Computed values

rutile-type OsO2 by r2SCAN => formation energy from the elements -1.0 eV per atom; vs experimental value: formation enthalpy -70.4 kcal/mol (298 K)
LaNiTeO6 in C2 by r²SCAN+U => formation energy from the elements -2.0 eV per atom
CrAl3O6 in Pc by r²SCAN+U => formation energy from the elements -3.1 eV per atom
Cd2HgTe2Se in Cmc2_1 by r²SCAN+rVV10 => formation energy from the elements -0.4 eV per atom
CdGa4As4S in R3m by r2SCAN => formation energy from the elements -0.5 eV per atom
MnPr2BaS5 in I4/mcm by r2SCAN => formation energy from the elements -2.1 eV per atom
zircon-type YbPO4 by r2SCAN => formation energy from the elements -3.1 eV per atom; vs experimental value: formation enthalpy -1937 kJ/mol (powder, 298 K, oxide-melt drop solution calorimetry)
Al4GaAgS8 in P-42m by r2SCAN => formation energy from the elements -1.1 eV per atom
BaPt2O6 in P-31m by r2SCAN => formation energy from the elements -1.2 eV per atom
SnTl2O3 in Pnma by r2SCAN => formation energy from the elements -1.3 eV per atom
PdVF6 in P-1 by r²SCAN+U => formation energy from the elements -2.4 eV per atom
WCa3N4 in Pmn2_1 by r2SCAN => formation energy from the elements -1.3 eV per atom
ScAgS2 in P-3m1 by r2SCAN => formation energy from the elements -1.4 eV per atom
TiCaO3 in Cmcm by r2SCAN => formation energy from the elements -3.4 eV per atom; vs experimental value: TiCaO3 (Pnma): formation enthalpy -1658.5 kJ/mol (298 K)
Sr2DyRuO6 in P21/c by r2SCAN => formation energy from the elements -2.7 eV per atom
Fe12O13 in P1 by r²SCAN+U => formation energy from the elements -1.5 eV per atom
IrSm3O7 in Pm by r2SCAN => formation energy from the elements -2.9 eV per atom
Al2MnSeS3 in P1 by r2SCAN => formation energy from the elements -1.2 eV per atom
jeremejevite Al6B5O15F3 by r2SCAN => formation energy from the elements -3.1 eV per atom
MgN2O6 in Pa-3 by r2SCAN => formation energy from the elements -0.9 eV per atom; vs experimental value: formation enthalpy -188.72 kcal/mol (298 K)
GaCdPS in R3m by r2SCAN => formation energy from the elements -0.6 eV per atom
FeTbC2 in Amm2 by r2SCAN => formation energy from the elements -0.3 eV per atom
AlCuGeTe4 in I-4 by r²SCAN+rVV10 => formation energy from the elements -0.3 eV per atom
AlCr2C in R3m by r2SCAN => formation energy from the elements -0.1 eV per atom